First-principles data

With r2SCAN, we obtain for Rb2ThF6 (P-62m) a C33 of 125.4 GPa, a C44 of 15.98 GPa, a Poisson's ratio (Hill) of 0.312, a longitudinal wave velocity of the polycrystalline aggregate of 3.684 km/s, a transverse wave speed c_T in a polycrystalline solid of 1.927 km/s and a Θ_D (elastic) of 248.0 K.
Calculations on Ba2HfZrO6 (P4/mmm) with PBEsol+U yield a C33 of 333.1 GPa, a C44 of 88.80 GPa, a Poisson's ratio (Hill) of 0.245, a longitudinal wave velocity of the polycrystalline aggregate of 6.418 km/s, a transverse wave speed c_T in a polycrystalline solid of 3.728 km/s and a Θ_D (elastic) of 505.1 K.
With PBEsol, we obtain for Ta₂NbP₃ (P3̄m1, no. 164) a C33 of 251.9 GPa, a C44 of 148.1 GPa, a Poisson's ratio (Hill) of 0.308, a longitudinal wave velocity of the polycrystalline aggregate of 5.646 km/s, a transverse wave speed c_T in a polycrystalline solid of 2.972 km/s and a Θ_D (elastic) of 394.4 K.
With PBE, we obtain for In₂AlN₃ (I4̄m2, no. 119) a C33 of 192.8 GPa, a C44 of 94.04 GPa, a Poisson's ratio (Hill) of 0.295, a theoretical Vickers hardness (H_v, empirical model) of 10.24 GPa, a longitudinal wave velocity of the polycrystalline aggregate of 6.297 km/s and a transverse wave speed c_T in a polycrystalline solid of 3.395 km/s.
Calculations on ordered Ga₀.₈In₀.₂N (R3̄m, no. 166) with PBEsol yield a C33 of 475.1 GPa, a C44 of 122.4 GPa, a Poisson's ratio (Hill) of 0.245, a longitudinal wave velocity of the polycrystalline aggregate of 7.177 km/s, a transverse wave speed c_T in a polycrystalline solid of 4.172 km/s and a Θ_D (elastic) of 639.4 K.
Calculations on LiBiSn₂O₆ (P4/mmm, no. 123) with PBE yield a C33 of 272.6 GPa, a C44 of 51.65 GPa, a Poisson's ratio (Hill) of 0.301, a longitudinal wave velocity of the polycrystalline aggregate of 5.901 km/s, a transverse wave speed c_T in a polycrystalline solid of 3.149 km/s and a Θ_D (elastic) of 440.4 K.
With PBE, we obtain for Mg₂TiSiO₆ (R3, no. 146) a C33 of 282.0 GPa, a C44 of 79.85 GPa, a Poisson's ratio (Hill) of 0.268, a longitudinal wave velocity of the polycrystalline aggregate of 8.942 km/s, a transverse wave speed c_T in a polycrystalline solid of 5.032 km/s and a Θ_D (elastic) of 780.1 K.
With GFN1-xTB (tight binding), we obtain for wurtzite BP (P6₃mc, no. 186) a C33 of 417.4 GPa and a C44 of 114.1 GPa.
With GFN1-xTB (tight binding), we obtain for ZrWS₃Se (P3m1, no. 156) (remark: doubtful: it relaxed to a cell whose proportions differ from the given one's by over 8%) a C33 of 80.04 GPa and a C44 of 8.31 GPa.
Calculations on Hf2SnSiO8 (I-4m2) with PBEsol yield a C33 of 446.2 GPa, a C44 of 54.53 GPa, a Poisson's ratio (Hill) of 0.354, a longitudinal wave velocity of the polycrystalline aggregate of 6.411 km/s, a transverse wave speed c_T in a polycrystalline solid of 3.046 km/s and a Θ_D (elastic) of 447.8 K.
With PBE, we obtain for MgZnO2 (P3m1) a C33 of 169.6 GPa, a C44 of 43.43 GPa, a Poisson's ratio (Hill) of 0.336, a longitudinal wave velocity of the polycrystalline aggregate of 6.617 km/s, a transverse wave speed c_T in a polycrystalline solid of 3.285 km/s and a Θ_D (elastic) of 476.1 K.
With PBE, we obtain for 2H-ZnS a C33 of 133.4 GPa and a C44 of 27.54 GPa. In the lab, it shows a C33 of 138 GPa (single crystal, ultrasonic) and a C44 of 28.6 GPa.